DFT (PBE) gives Pb3Zn3Sb2WO14 (P321, trigonal) a lattice constant a of 8.937 Å, a lattice constant c of 5.313 Å, a density of 6.638 g/cm³ and a mean distance to the nearest neighbour of 1.976 Å.
DFT (PBE) gives HoCr2SiC (Cmcm) a lattice constant a of 3.656 Å, a lattice constant b of 10.52 Å and a lattice constant c of 7.236 Å.
PBE+D3(BJ) gives NbMo3S8 (Imm2, orthorhombic) a lattice constant a of 3.189 Å, a lattice constant b of 23.82 Å, a lattice constant c of 5.527 Å, a density of 5.039 g/cm³, a mean distance to the nearest neighbour of 2.408 Å and a shortest distance from Nb to its first shell of neighbours of 2.433 Å.
DFT (PBE) gives HfZrTi2O8 (Pm, monoclinic) (-0.8% biaxial strain in the (001) plane) a lattice constant a of 6.215 Å, a lattice constant b of 3.893 Å, a lattice constant c of 9.462 Å, a density of 3.579 g/cm³, a mean distance to the nearest neighbour of 1.899 Å and a shortest distance from Hf to its first shell of neighbours of 1.958 Å.
DFT (PBEsol) predicts that AuTe2I (Pmma, orthorhombic) has a lattice constant a of 12.38 Å, a lattice constant b of 4.074 Å, a lattice constant c of 4.736 Å, a density of 8.048 g/cm³ and a mean distance to the nearest neighbour of 2.848 Å. Experimentally, it has a = 12.579, b = 4.056, c = 4.741 Å (diffraction, on the paper's own axes).
DFT (PBE) predicts that CaMg2Sb2 (P-3m1) has a lattice constant a of 4.689 Å, a lattice constant c of 7.583 Å, a density of 3.821 g/cm³, a mean distance to the nearest neighbour of 2.951 Å, a shortest distance from Sb to its first shell of neighbours of 2.869 Å and a longest distance from Sb to its first shell of neighbours of 3.279 Å. In experiments on CaMg2Sb2 (P-3m1), a = 4.649, c = 7.561 Å (polycrystal, powder X-ray diffraction) and the density is 3.95 g/cm³ (Al2CaSi2 type, direct density measurement).
DFT (PBE) gives Ta2NbN3 (P-6m2, hexagonal) (-1.6% uniaxial strain along [1-100]) a lattice constant a of 2.923 Å, a lattice constant c of 8.701 Å, a density of 12.68 g/cm³, a mean distance to the nearest neighbour of 2.218 Å, a shortest distance from N to its first shell of neighbours of 2.215 Å and a longest distance from N to its first shell of neighbours of 2.241 Å.
DFT (PBEsol) predicts that K5CuSb2 (R-3m, rhombohedral) (-2.4% biaxial strain in the (0001) plane) has a lattice constant a of 5.749 Å, a lattice constant c of 27.99 Å, a density of 3.126 g/cm³, a mean distance to the nearest neighbour of 3.087 Å, a shortest distance from Cu to its first shell of neighbours of 2.469 Å and a longest distance from Cu to its first shell of neighbours of 2.469 Å.
DFT (PBEsol) predicts that Zn4GeSiO8 (I-4, tetragonal) has a lattice constant a of 7.072 Å, a lattice constant c of 6.534 Å, a density of 4.982 g/cm³ and a mean distance to the nearest neighbour of 1.776 Å.
DFT (PBEsol) gives Sr3SiS (P3m1, trigonal) (at 2 GPa) a lattice constant a of 4.752 Å, a lattice constant c of 7.673 Å, a density of 3.575 g/cm³ and a mean distance to the nearest neighbour of 3.003 Å.
rev-vdW-DF2 gives PbGeSSe (Pm) (-2.4% biaxial strain in the (001) plane) a lattice constant a of 4.278 Å, a lattice constant b of 3.944 Å, a lattice constant c of 11.49 Å, a density of 6.698 g/cm³, a mean distance to the nearest neighbour of 2.654 Å and a shortest distance from Se to its first shell of neighbours of 2.610 Å.
DFT (PBEsol) predicts that Mn6RuPtN2 (P4/mmm) (remark: doubtful) has a lattice constant a of 3.783 Å, a lattice constant c of 7.663 Å, a density of 9.902 g/cm³ and a mean distance to the nearest neighbour of 2.047 Å.
DFT (PBEsol) gives LiYCu4 (F-43m, cubic) a lattice constant a of 7.060 Å, a density of 6.606 g/cm³, a mean distance to the nearest neighbour of 2.622 Å, a shortest distance from Cu to its first shell of neighbours of 2.469 Å and a longest distance from Cu to its first shell of neighbours of 2.523 Å.
DFT (PBEsol) gives Ga2InAsSb2 (P3m1, trigonal) a lattice constant a of 4.315 Å, a lattice constant c of 10.63 Å, a density of 5.548 g/cm³ and a mean distance to the nearest neighbour of 2.617 Å.
DFT (PBEsol) gives SiGe (P-3m1, trigonal) (-1.2% biaxial strain in the (0001) plane) a lattice constant a of 3.869 Å, a lattice constant c of 12.97 Å, a density of 3.979 g/cm³, a mean distance to the nearest neighbour of 2.379 Å, a shortest distance from Ge to its first shell of neighbours of 2.382 Å and a longest distance from Ge to its first shell of neighbours of 2.459 Å.
r2SCAN meta-GGA gives Cu3NbSe2S2 (Cmm2) (-0.5% biaxial strain in the (001) plane) a lattice constant a of 7.724 Å, a lattice constant b of 7.969 Å, a lattice constant c of 5.579 Å, a density of 4.889 g/cm³, a mean distance to the nearest neighbour of 2.350 Å and a shortest distance from Se to its first shell of neighbours of 2.439 Å.
r2SCAN+D3(BJ) predicts that alpha-Bi2Pd (C2/m, monoclinic) (started as C2/m) has a lattice constant a of 12.73 Å, a lattice constant b of 4.268 Å, a lattice constant c of 5.681 Å, a density of 11.59 g/cm³, a mean distance to the nearest neighbour of 2.846 Å and a β of the conventional cell of 103.2 °. Experimentally, Bi2Pd (C2/m) has a = 12.75, b = 4.29, c = 5.67 Å (single crystal, single-crystal X-ray films, on the paper's own axes) and a density of 11.5 g/cm³ (froodite, synthetic, measured).
DFT (PBEsol) gives MgZnSi2O6 (Cm) (+0.5% biaxial strain in the (100) plane) a lattice constant a of 12.65 Å, a lattice constant b of 2.913 Å, a lattice constant c of 5.636 Å, a density of 3.930 g/cm³, a mean distance to the nearest neighbour of 1.709 Å and a shortest distance from Mg to its first shell of neighbours of 1.986 Å.
DFT (PBE) gives K2CdSe2O6 (R-3m, rhombohedral) (-0.5% biaxial strain in the (0001) plane) a lattice constant a of 5.768 Å, a lattice constant c of 19.46 Å, a density of 3.948 g/cm³, a mean distance to the nearest neighbour of 1.992 Å, a shortest distance from O to its first shell of neighbours of 1.727 Å and a longest distance from O to its first shell of neighbours of 1.727 Å. In the lab, unstrained K2CdSe2O6 (R-3m) shows a = 5.697, c = 18.949 Å (298 K, diffraction).
DFT (PBEsol) gives SrHfBi2Sb2 (Aem2, orthorhombic) (-1.5% biaxial strain in the (100) plane) a lattice constant a of 18.92 Å, a lattice constant b of 6.104 Å, a lattice constant c of 5.982 Å, a density of 8.918 g/cm³, a mean distance to the nearest neighbour of 3.029 Å and a shortest distance from Sr to its first shell of neighbours of 3.343 Å.
DFT (PBEsol) predicts that Cu2ZnSnO4 (P-3m1, trigonal) (+2.25% biaxial strain in the (0001) plane) has a lattice constant a of 3.320 Å, a lattice constant c of 11.27 Å, a density of 5.793 g/cm³, a mean distance to the nearest neighbour of 1.886 Å, a shortest distance from O to its first shell of neighbours of 1.757 Å and a longest distance from O to its first shell of neighbours of 1.866 Å.
PBE+U predicts that Sr2VTeO6 (R-3m) has a lattice constant a of 5.809 Å and a lattice constant c of 28.88 Å.
DFT (PBEsol) predicts that RhCuAl4 (P4/mmm, tetragonal) has a lattice constant a of 4.246 Å, a lattice constant c of 5.442 Å, a density of 4.645 g/cm³, a mean distance to the nearest neighbour of 2.521 Å, a shortest distance from Al to its first shell of neighbours of 2.521 Å and a longest distance from Al to its first shell of neighbours of 3.002 Å.
rev-vdW-DF2 predicts that SnGeSeTe (Pm, monoclinic) has a lattice constant a of 4.606 Å, a lattice constant b of 4.169 Å, a lattice constant c of 11.62 Å, a density of 5.923 g/cm³, a mean distance to the nearest neighbour of 2.730 Å and a β of the conventional cell of 90.58 °.